Crystal, Space group, observed, Theory, Volume [Å³/atom]
tetragonal IrScFeO6, P4_2nm, -, r2SCAN+U, 11.1
monoclinic VBaS3, C2/c, VBaS3 (P63/mmc): volume 22.06 Å³/atom (diffraction), r2SCAN, 23.4
trigonal Be3Eu2SiP2, P3m1, -, r2SCAN, 17.8
orthorhombic ScAgRbF6, Imma, -, r2SCAN+rVV10, 17.0